DFT results

| formula | space group | system | theory | remark | result | expt. |
|---|---|---|---|---|---|---|
| HfSn$_{3}$SSe$_{7}$ | P3m1 | under biaxial strain of +2.4% in the (0001) plane, other dimensions fixed | rVV10 | - | energy relative to the unstrained cell 11.37 meV/atom; mean in-plane stress, positive in tension 2.728 GPa | - |
| MgCdZn$_{2}$Te$_{2}$S$_{2}$ | P2 | - | WC | - | electron effective mass 0.13 electron masses | - |
| MnP-type WP | Pnma | - | LDA | - | density of states within about 0.2 eV of the Fermi level 0.394 states/eV per atom | - |
| ordered Ba$_{0.5}$Sr$_{0.5}$Cu$_{2}$ | Immm | - | r2SCAN | - | volume 23.3 Å³ per atom | - |
| Y4OS3 | Cmmm | - | HSE06 | - | bulk modulus 105 GPa | - |
| SrZnO2 | Pnma | at 8 GPa | rigid-ion Morse (force field) | - | volume 12.8 Å³ per atom | SrZnO2 (Pnma) at ambient pressure: volume 13.90 Å³/atom (diffraction) |
| SrCaAsCl | R3m | - | PBEsol | - | elastic constant C13 19.59 GPa; elastic constant C33 43.09 GPa; elastic constant C44 16.09 GPa; Poisson's ratio (Hill average) 0.274; longitudinal speed of sound in a polycrystal 3.977 km/s; transverse speed of sound in a polycrystal 2.220 km/s | - |
| strontium tin sulfide (SrSnS$_{2}$) | R-3m | lattice parameters set to SrPbS$_{2}$ values | PBEsol | - | computed band gap 1.21 eV | - |
| MgHg$_{4}$SSe$_{4}$ | R3m | - | PBEsol0 | - | computed smallest direct gap 0.843 eV | - |
| TlScCdF6 | P312 | - | r2SCAN | - | hole mass (harmonic mean over directions) 1.768 m_e | - |
| Ti-Al compound Ti$_{3}$Al$_{2}$ | R-3m | - | PET-OMat-S (machine-learned potential) | - | lowest optical phonon at the zone centre (negative if imaginary) 167.7 cm⁻¹ | - |
| lanthanum indium germanide (La$_{2}$InGe) | Fm-3m | - | r2SCAN | - | volume 28.8 Å³ per atom | - |
| NbSiC$_{2}$ | P6$_{3}$mc | - | BEEF-vdW | - | density of states within about 0.2 eV of the Fermi level 0.465 states/eV per atom | - |
| RbFeSe2 | C2/c | - | HSE06 | - | volume 31.7 Å³ per atom | - |
| AlB$_{6}$N$_{4}$P$_{3}$ | R3m | - | HSE06 | - | volume 9.0 Å³ per atom | - |
| Li3CeBi2 | P-3m1 | +1.5% biaxial strain in the (10-10) plane | r2SCAN | - | lowest optical phonon at the zone centre (negative if imaginary) 61.47 cm⁻¹ | - |
| Y2ZrInO | P4/mmm, tetragonal | - | mBEEF | - | density of states within about 0.2 eV of the Fermi level 0.593 states/eV per atom | - |
| Pd2SiGeS6 | Cm | - | optB88-vdW | - | volume 21.4 Å³ per atom | - |
| Ba-Mg-Pd compound BaMgPd$_{2}$ | R-3m | - | MACE-MPA-0 (machine-learned potential) | - | bulk modulus 41 GPa | - |
| Zr-Ti-Nb compound Zr$_{2}$TiNb$_{6}$ | Fmmm | at p = 3 GPa | r2SCAN | - | density of states within about 0.2 eV of the Fermi level 1.491 states/eV per atom | - |
| Sb$_{4}$Se$_{4}$BrCl$_{3}$ | P3m1 | under uniaxial strain of -3.6% in the [1-100] direction | MACE-MPA-0+D3(BJ) (machine-learned potential) | - | volume 29.5 Å³ per atom | - |
| Sr$_{2}$CaSbCl$_{3}$ | P4/mmm | - | PET-OMAD-S (machine-learned potential) | - | elastic constant C44 12.37 GPa; highest zone-centre vibration of the computed cell 238.6 cm⁻¹; Poisson's ratio (Hill average) 0.250; longitudinal speed of sound in a polycrystal 4.177 km/s; transverse speed of sound in a polycrystal 2.410 km/s; elastic Debye temperature 249.3 K | - |
| Cs2AgBr | P4/mmm | - | r2SCAN | - | lowest optical phonon at the zone centre (negative if imaginary) 40.06 cm⁻¹ | - |
| B2 PdAl | - | - | r2SCAN | - | phonon-limited resistivity at 300 K 7.3 μΩ cm | - |
| Ti-Nb-Al compound Ti$_{2}$NbAl$_{3}$ | P-6m2 | - | MACE-MPA-0 (machine-learned potential) | - | lowest optical phonon at the zone centre (negative if imaginary) 86.11 cm⁻¹ | - |
| In$_{2}$GaP$_{2}$As | I-4m2 | +3% biaxial strain parallel to (001) | LDA | doubtful: the gap is so narrow that the bands may be crossed or inverted | computed band gap 0.06 eV | - |
| InGa2N3 | P3m1 | +2.4% biaxial strain in the (0001) plane | PBEsol | - | volume 13.1 Å³ per atom | - |
| nickel copper antimonide (NiCuSb$_{2}$) | P-3m1 | -1% biaxial strain parallel to (11-20) | HSE06 | - | computed band gap 0.00 eV | - |
| Y3SbAsSe | C2 | - | LDA | - | computed band gap 0.00 eV | - |
| tin iron germanide (SnFe$_{3}$Ge$_{2}$) | P6/mmm | under uniaxial strain of -1.5% in the [11-20] direction | LDA (VWN) | - | density of states within about 0.2 eV of the Fermi level 1.111 states/eV per atom; spin polarisation near the Fermi level -56.70 %; largest spin moment on one atom 1.362 μB | - |
| WAu6Sn | P4/mmm | - | PET-OMat-S (machine-learned potential) | - | shear modulus (Hill average) 11.82 GPa; Young's modulus (Hill average) 34.37 GPa; elastic constant C11 146.7 GPa; elastic constant C12 105.0 GPa; elastic constant C13 123.0 GPa; elastic constant C33 129.7 GPa | - |
| barium magnesium fluoride (BaMgF$_{2}$) | R-3m | - | HSE06 | - | density of states within about 0.2 eV of the Fermi level 0.094 states/eV per atom | - |